First-principles data

PBEsol gives FeCuGa2 (P4/mmm) (uniaxially strained by +2.4% along [001]) a mean atomic volume of 12.5 Å^3/atom.
r2SCAN predicts that Ni3Ga (I4/mmm) has a bulk modulus B of 205 GPa.
HSE06+BSE predicts that SNF3 (Pnma) has a binding energy of the first direct exciton of 3.373 eV, an optical gap (lowest bright exciton) of 3.021 eV and a real part of the complex refractive index at 589 nm with excitonic effects of 1.587.
TASK predicts that CrAsS4 (C2/m) (initial structure: C2/m, variant 1) has a total magnetic moment per atom of 0.50 μB/atom.
optB88-vdW gives PbZn4Se5 (I-4m2) an effective mass of electrons of 0.47 m₀.
PBEsol gives Y4BiS3 (I4/mmm) a lowest optical phonon frequency at Γ (imaginary shown as negative) of 54.56 1/cm.
mTASK predicts that C3H9In (P42/n) (P = 1.5 GPa) has an effective mass of electrons of 1.32 m₀.
PBEsol+DMFT predicts that Ba2CoAgN (P4/mmm) has a max. long-lived d moment (PM state) of 1.088 μB, a largest instantaneous d-shell magnetic moment of 1.802 μB and a quasiparticle mass enhancement factor m*/m_b of 2.811.
r²SCAN+D3(BJ) gives CdIn2O4 (R3m) a formation energy from the elements of -1.70 eV per atom.
r²SCAN+SOC predicts that La4Zn4Al3In (Pm) (uniaxially strained by -2.25% along [100]) has a density of electronic states g(E) within roughly 0.4 eV on either side of the Fermi level of 0.524 states/eV per atom.
AM05 predicts that RbScTe2 (R-3m) (remark: without LO-TO splitting) has a highest optical phonon frequency at Γ of 231 1/cm.
PET-OMat-S (machine-learned potential) gives MgZrCo2 (Fm-3m) (+4.5% (110) biaxial strain) an energy difference ΔE with respect to the unstrained lattice of 37.14 meV per atom and a mean in-plane normal stress in the tension-positive convention of 8.120 GPa.
PBEsol gives SrMoSe4 (I41/amd) a hole effective mass (harmonic mean over directions) of 1.332 m₀.
rVV10 predicts that Rb2LiPF6 (Fm-3m) has a mean atomic volume of 14.3 Å^3/atom.
As measured, MoP (P-6m2) has a highest zone-centre phonon of 409 cm⁻¹ (single crystal, Raman at room temperature). PBEsol gives MoP (P63/mmc) (remark: without LO-TO splitting) a highest optical phonon frequency at Γ of 463 1/cm.
evGW0@r²SCAN predicts that CsRb2ReO4 (I-4) has a calculated E_g^dir of 4.917 eV.
BEEF-vdW predicts that NbIrCuAl (P4/nmm) has a density of electronic states g(E) within roughly 0.4 eV on either side of the Fermi level of 0.672 states/eV per atom and a relative energy E_rel (reference: F-43m ordering) of 78.21 meV per atom.
HSE06 predicts that Pt3Cu2 (R-3m) has a density of electronic states g(E) within roughly 0.2 eV on either side of the Fermi level of 0.465 states/eV per atom.
PBEsol predicts that Co5Ni7 (C2/m) has an average Co-site bond length (12 nearest neighbors) of 2.447 Å.
PET-OMat-S (machine-learned potential) gives CoPtCuAl5 (P4mm) (remark: without LO-TO splitting) a highest optical phonon frequency at Γ of 378 1/cm.
LDA predicts that MgAl2ZrO6 (P-3m1) has a calculated energy gap of 1.65 eV.
LDA predicts that scheelite-type CaMoO4 (-2% (001) biaxial strain) has an energy difference ΔE with respect to the unstrained lattice of 6.665 meV per atom and a mean in-plane normal stress in the tension-positive convention of -4.540 GPa.
PBEsol gives In5GaAl2Sb8 (Cm) (+1% (001) biaxial strain) a density of electronic states g(E) within roughly 0.4 eV on either side of the Fermi level of 0.387 states/eV per atom and a mean in-plane normal stress in the tension-positive convention of 1.450 GPa.
LDA gives Cu4Cd2SiGeS8 (Amm2) (remark: doubtful: it includes the strain energy of another functional's geometry) a formation energy from the elements of -0.60 eV per atom.
rev-vdW-DF2 predicts that ordered W0.5Mo0.5Se2 (P-6m2) (P-6m2-ordered, unlike-pair fraction 0%) has a mean atomic volume of 20.6 Å^3/atom.
DD-RSH-CAM predicts that K2InBiBr6 (R3) has a calculated E_g^dir of 2.433 eV.
PBEsol gives Nb2SiC (P63/mmc) (+1% biaxial strain in the (0001) plane) a density of electronic states g(E) within roughly 0.2 eV on either side of the Fermi level of 0.349 states/eV per atom, an energy difference ΔE with respect to the unstrained lattice of 2.202 meV per atom and a mean in-plane normal stress in the tension-positive convention of 2.603 GPa.
HISS gives MgNbRh2 (Fm-3m) a calculated energy gap of 0.00 eV.
MACE-MPA-0 (machine-learned potential) gives SrSc2ZrO6 (P4/mmm) a formation energy from the elements of -3.00 eV per atom.
r²SCAN+D3(BJ) predicts that C4H20B4Cl2N2O6 (P-1) (+2.4% uniaxial strain along [010], other dimensions held) (remark: doubtful) has a hole effective mass (harmonic mean over directions) of 6.985 m₀.
SOGGA gives FeIr6Cu (P4/mmm) (uniaxially strained by -1.2% along [110]) (remark: doubtful) an energy difference ΔE with respect to the unstrained lattice of -1.897 meV per atom and a uniaxial stress (tension positive) of -5.375 GPa.
r2SCAN predicts that K2AgYb3S6 (C2/m) (remark: doubtful) has a mean distance to the closest neighbouring atom of 2.778 Å, a cell length a of 6.902 Å, a b of 11.94 Å, a c-axis lattice parameter of 7.266 Å and an average Ag-site bond length (6 nearest neighbors) of 2.974 Å.